First-principles data

formula & symmetry & case & theory & result & experiment \\
\hline
Ag3SbTe3 & Pnma & - & r²SCAN+rVV10 & bulk modulus 24 GPa & - \\
intermetallic YCuAl & P-62m & - & DFT (r2SCAN) & volume 19 Å³/atom & - \\
Al2CS & P-3m1 & - & AFQMC on cohesion (with the RPA's size correction) & cohesive energy by AFQMC 5.196 eV per atom; share of the cohesive energy that comes from correlation 32 % & - \\
CsSbO2 & C2/c & - & DFT (r2SCAN) & magnetic moment 0.0 μB/atom & - \\
intermetallic Fe2MnGa & Immm & (112) face & DFT (r2SCAN) & work function 4.5 eV & - \\
Nd2Ti3O8Cl2 & Pbcn & - & r²SCAN+rVV10 & volume 14 Å³/atom & - \\
HfWO4 (hafnium tungsten oxide) & C2/m & - & DFT (r2SCAN) & bulk modulus 172 GPa & - \\
spinel Ga2ZnO4 & - & - & r²SCAN+rVV10 & shear modulus 87.3 GPa; Young's modulus 229 GPa & Young's modulus 227 GPa (polycrystal) \\
pyroxene-type GaBiO3 & - & - & DFT (r2SCAN) & magnetic moment 0.0 μB/atom & - \\
TiRhAs (titanium rhodium arsenide) & Pnma & - & the RPA on formation and cohesion (on r²SCAN's orbitals) & cohesive energy by the RPA 5.28 eV per atom & - \\
LaMnB (lanthanum manganese boride) & P4/nmm & - & DFT (r2SCAN) & volume 20 Å³/atom & - \\
anti-K2NiF4-type Ba4Sb2O & - & - & DFT (r2SCAN) & bulk modulus 38 GPa & - \\
intermetallic Pt8In & I4/mmm & (211) face & DFT (r2SCAN) & surface energy 1.8 J/m2 & - \\
LiAlGeS4 & I-4 & - & r²SCAN+rVV10 & density 2.65 g/cm³; energy above competing phases 12 meV/atom; cohesive energy 4.10 eV/atom & - \\
ordered CuIn0.5Al0.5Se2 & I-4 & - & AMSET (on r²SCAN's bands) & mobility of electrons in the cell 936.3 cm²/(V s); mobility of holes in the cell 27.8 cm²/(V s) & - \\
Ba5Cr5O14 (barium chromium oxide) & P-3m1 & - & hybrid DFT (HSE06) & theoretical band gap 1.9 eV & - \\
Cs2Na2B10O17 & C2/c & - & hybrid DFT (HSE06) & theoretical band gap 6.6 eV & - \\
CaCTeO5 & Pbca & - & hybrid DFT (HSE06) & theoretical least direct gap 5.48 eV & - \\
CaPd3P2 & C2/m & (001) surface & DFT (r2SCAN) & work function 2.7 eV & - \\
Fe5Ge2 (iron germanide) & C2/m & - & r²SCAN+rVV10 & bulk modulus 147 GPa & - \\
BaGdZn2Ge2 (barium gadolinium zinc germanide) & P-3m1 & - & DFT (r2SCAN) & volume 24 Å³/atom & - \\
BaCaTe4 & P4/nbm & (112) surface & DFT (r2SCAN) & ionization potential 4.2 eV & - \\
Cu2AlBSe4 & I-4 & - & hybrid DFT (HSE06) & strongest infrared line in HSE06 568 cm⁻¹; strength of the strongest infrared line in HSE06 658 km/mol per formula unit; strength per volume of all the infrared lines in HSE06 12.45 km/mol per Å³; share of the strongest infrared line in the strength of all, in HSE06 34 %; highest vibration at Γ, without the longitudinal shift, in HSE06 568 cm⁻¹ & - \\
C15b Ni5Zr & - & (331) face & DFT (r2SCAN) & surface energy 2.5 J/m2 & - \\
Zr7Ni3 & P63mc & - & DFT (r2SCAN) & magnetic moment 0.0 μB/atom & - \\
GaTeCl & Pnnm & - & AMSET (on r²SCAN's bands) & mobility of electrons in the cell 21.4 cm²/(V s); mobility of holes in the cell 25.4 cm²/(V s) & - \\
FeSi-type RuSi & P213 & start: r²SCAN & GW (G₀W₀@r²SCAN) & theoretical band gap 0.4 eV & band gap 0.26 eV (electrical transport) \\
dolomite-type SrSnB2O6 & R-3 & - & DFT (r2SCAN) & formation energy -2.6 eV/atom & - \\
Ni5O6 (nickel oxide) & C2/m & - & r²SCANh & theoretical band gap 1.2 eV & - \\
CoTeO4 & P21/c & - & DFT (r2SCAN) & shear modulus 89 GPa; Young's modulus 226 GPa & - \\
Ti2V4O9 & P-3c1 & - & r²SCAN+U & theoretical least direct gap 0.99 eV & - \\
Ti2As (titanium arsenide) & I4/mmm & - & DFT (r2SCAN) & volume 16 Å³/atom & - \\